1. Cu2GeTe3 [Imm2]: r2SCAN volume 26.8 Å³ per atom
2. Fe<sub>6</sub>Pt<sub>5</sub>Ni [#71], +2% biaxial strain in the (100) plane, other dimensions held: PBEsol density of states within about 0.4 eV of the Fermi level 0.785 states/eV per atom, spin polarisation near the Fermi level -35.31 %, largest spin moment on one atom 2.923 μB, energy relative to the unstrained cell 15.17 meV/atom, mean in-plane stress, positive in tension 8.853 GPa
3. tricalcium tellurate [#148]: HSE06 formation energy -2.46 eV per atom
4. Cs<sub>2</sub>TiWN<sub>4</sub> [#82]: HSE06 bulk modulus 80 GPa
5. Cu<sub>7</sub>In [#225]: PBEsol formation energy 0.04 eV per atom
6. Ti<sub>3</sub>ZnIn<sub>2</sub> [#123]: PBEsol density 7.046 g/cm³, mean distance to the nearest neighbour 2.823 Å, lattice constant a 2.924 Å, lattice constant c 12.10 Å, mean distance from the Ti site to its 12 nearest neighbours 2.901 Å
7. ordered HfS<sub>0.5</sub>Te<sub>1.5</sub> [#12], +3% biaxial strain in the (100) plane: HSE06+D3(BJ) computed band gap 0.47 eV
8. InYAl<sub>2</sub>N<sub>4</sub> [#156], -1.5% biaxial strain in the (0001) plane: GW (G0W0 from PBEsol) computed smallest direct gap 2.233 eV
9. VCuTe<sub>2</sub> [#11]: PBEsol formation energy -0.22 eV per atom
10. Na<sub>2</sub>NiH<sub>4</sub> [#139]: PBEsol+SOC density of states within about 0.2 eV of the Fermi level 0.142 states/eV per atom
11. CrAl<sub>4</sub> [#87], spins ferromagnetic: PBEsol elastic constant C13 101.8 GPa, elastic constant C33 143.7 GPa, elastic constant C44 65.64 GPa, largest spin moment on one atom 0.459 μB, Poisson's ratio (Hill average) 0.389, longitudinal speed of sound in a polycrystal 6.495 km/s
12. Mg<sub>3</sub>Ru<sub>2</sub>In<sub>2</sub> [#166]: PBEsol density of states within about 0.2 eV of the Fermi level 0.358 states/eV per atom, shear modulus (Hill average) 45.01 GPa, Young's modulus (Hill average) 115.7 GPa, elastic constant C11 186.2 GPa, elastic constant C12 97.20 GPa, elastic constant C13 25.93 GPa
13. IrCoNi<sub>2</sub>Al<sub>4</sub> [#107]: LDA formation energy -0.74 eV per atom
14. Ta<sub>2</sub>Co [#140], +3% uniaxial strain along [110]: PBEsol energy relative to the unstrained cell 8.085 meV/atom, uniaxial stress, positive in tension 5.620 GPa
15. A15 V<sub>3</sub>Sn: HSE06 volume 14.8 Å³ per atom [experimental value: volume = 14.99 Å³/atom (diffraction)]
16. WAl<sub>5</sub> [#155], +1% biaxial strain in the (10-10) plane: HSE06 volume 15.4 Å³ per atom
17. Al3GaInP5 [R3m], (0001)-plane biaxial strain: +1.2%: GFN1-xTB (tight binding) volume 22.9 Å³ per atom
18. Be<sub>2</sub>GeSiBi<sub>4</sub> [#82]: HSE06 (remark: doubtful) computed smallest direct gap 0.383 eV
19. Cu3Au-type Pt<sub>3</sub>Sn, +1% uniaxial strain along [111]: PET-OMAD-S (machine-learned potential) energy relative to the unstrained cell 0.965 meV/atom, uniaxial stress, positive in tension 1.909 GPa
20. orthorhombic copper metagermanate, +1.5% shear strain between [001] and [100]: PBEsol+DMFT largest lasting moment of a d shell in the paramagnet 0.870 μB, largest instantaneous moment of a d shell 0.944 μB
21. YInCl<sub>6</sub> [#12]: rev-vdW-DF2 mean electron effective mass 0.85 electron masses
22. TaPd [#129]: OFR2 volume 16.2 Å³ per atom
23. MnSiAl<sub>2</sub> [#139]: PBEsol+DMFT largest lasting moment of a d shell in the paramagnet 1.611 μB, largest instantaneous moment of a d shell 2.368 μB, mass enhancement of the quasiparticles 3.181
24. GeH3Cl [Cmc21], at 1 GPa: HSE06+BSE binding energy of the lowest direct exciton 1.198 eV, energy of the lowest bright exciton 4.986 eV, refractive index at 589 nm with excitons 1.919